First-principles data

Compound & Symmetry & Method & Remark & ΔE$_f$ [eV per atom] & measured \\
\hline
Ge1 Si22 Sn1 & P1, triclinic & PET-OMAD-S (machine-learned potential) & - & 0.02 & - \\
lutetium scandium telluride (Lu$_3$Sc$_5$Te) & P$\bar{6}$2m, hexagonal & LAK & doubtful: it includes the strain energy of another functional's geometry & -0.27 & - \\
SnHfGeSiO8 & P2 & SevenNet-0 (machine-learned potential) & - & -2.27 & - \\
cesium silver gallium chloride (Cs$_2$AgGaCl$_6$) & P$\bar{3}$m1, trigonal & DFT-PBE & - & -1.41 & - \\
hafnium tantalum titanium silicide (Hf$_2$TaTiSi$_8$) & Pm, monoclinic & DFT (r2SCAN) & doubtful: it includes the strain energy of another functional's geometry & -0.47 & - \\
beta-Si$_3$N$_4$ & - & PBEsol+D3(BJ) & doubtful: it includes the strain energy of another functional's geometry & -1.34 & formation enthalpy = -828 kJ/mol (powder, 298.15 K, fluorine combustion calorimetry) \\
intermetallic CuAu$_3$Ag$_2$Sn$_2$ & Pn$\bar{3}$m, cubic & DFT (r2SCAN) & - & 0.03 & - \\
ordered SnS$_{0.5}$Se$_{1.5}$ & Pc, monoclinic & PET-OMat-S+D3(BJ) (machine-learned potential) & - & -0.42 & - \\
intermetallic SrPb$_3$ & Pm$\bar{3}$m, cubic & WC & - & -0.44 & - \\
Mo1 S1 Te1 & R3m, rhombohedral & DFT (LDA) & - & -0.66 & - \\
GeWO5 & Pmma & DFT-PBEsol & - & -1.71 & - \\
YScInN3 & I4mm & DFT-PBEsol & - & -1.19 & - \\
ruthenium rhodium oxide (RuRhO$_4$) & P2$_1$/c, monoclinic & DFT-PBE & - & -0.98 & - \\
Pb2LaNbS5O & Pmm2 & DFT-PBE & doubtful: it includes the strain energy of another functional's geometry & -1.21 & - \\
WSTe & P-3m1 & PET-OMat-S (machine-learned potential) & doubtful: it includes the strain energy of another functional's geometry & -0.38 & - \\
AlCl3 & C2/m & PBE+D3(BJ) & - & -1.66 & formation enthalpy = -705.5 kJ/mol (298 K, Kubaschewski thermochemical tables) \\